Computed values

compound  space group  system  method  remark  result  experiment
Ag2PtF6  P-3m1  -  PBEsol  -  wavenumber of the lowest-lying optical phonon at the Brillouin zone centre (negative if imaginary) -111.2 cm^-1; mean high-frequency relative permittivity 4.409; directionally averaged long-wavelength refractive index 2.100  -
monoclinic C2H5N3O3  Cc  -  r²SCAN+D3(BJ)  -  volume per atom 8.1 A^3/atom  volume = 8.42 Å³/atom (77 K, diffraction)
monoclinic Ni5S5O3  Cm  -  LDA  doubtful: it includes the strain energy of another functional's geometry  heat of formation -0.66 eV atom⁻¹  -
orthorhombic Ti3Sn  Cmcm  -3% isotropic strain within the (001) plane  vdW-DF-cx  -  volume per atom 16.9 A^3/atom  -